| crystal | symmetry | case | theory | remark | volume [Å³ per atom] | experiment |
|---|---|---|---|---|---|---|
| Au2Ca5 | C2/c | uniaxially strained by -3.6% along [010] | DFT (PBEsol) | - | 30.3 | unstrained Au2Ca5 (C2/c): volume 31.50 Å³/atom (diffraction) |
| Ru3Ag2Ni7 | P3m1 | - | DFT (PBEsol) | - | 12.3 | - |
| D03 AlFe3 | - | uniaxially strained by -2.4% along [111] | r2SCAN meta-GGA | doubtful | 12.0 | - |
| LuLiCl4 | I4_1/a | +1.2% (100) biaxial strain | DFT (PBEsol) | - | 21.4 | - |
| PdPtFe6 | C2/m | C2/m-ordered | EAM (force field) | - | 12.3 | - |
| CuAg2SbSe4 | Amm2 | - | PET-OMAD-S (machine-learned potential) | - | 23.3 | - |
| Pb4Zn2Se5Te | P3m1 | - | PBE0 | - | 33.8 | - |
| MoW4Nb3 | P4/mmm | - | r2SCAN meta-GGA | - | 16.6 | - |
| Al3Ni4Ta | P4/mmm | - | DFT (PBEsol) | - | 12.2 | - |
| GaMoHf4 | P4/mcc | - | HSE06 hybrid DFT | - | 20.1 | - |
| Pt7Pb | Fm-3m | +2% biaxial strain in the (110) plane | DFT (PBEsol) | - | 16.2 | - |
| C10H8N2S2 | P2_1/c | under an applied pressure of 1 GPa | r2SCAN+D3(BJ) | - | 9.9 | C10H8N2S2 (P21/c) at ambient pressure: volume 10.94 Å³/atom (153 K, diffraction) |
| Mn5Sr5O13 | P4/m | - | r2SCAN meta-GGA | not the ground state | 12.3 | volume 12.29 Å³/atom (293 K, diffraction) |
| ScNiTlF6 | P312 | - | r2SCAN meta-GGA | - | 16.8 | - |
| MgPb3TeS2Se | P1 | at 1.5 GPa | HSE06 hybrid DFT | - | 26.5 | - |
| C18H10Cl2N2O4 | P2_1/c | under an applied pressure of 6 GPa | r2SCAN+D3(BJ) | - | 8.3 | C18H10Cl2N2O4 (P21/c) at ambient pressure: volume 10.73 Å³/atom (300 K, diffraction) |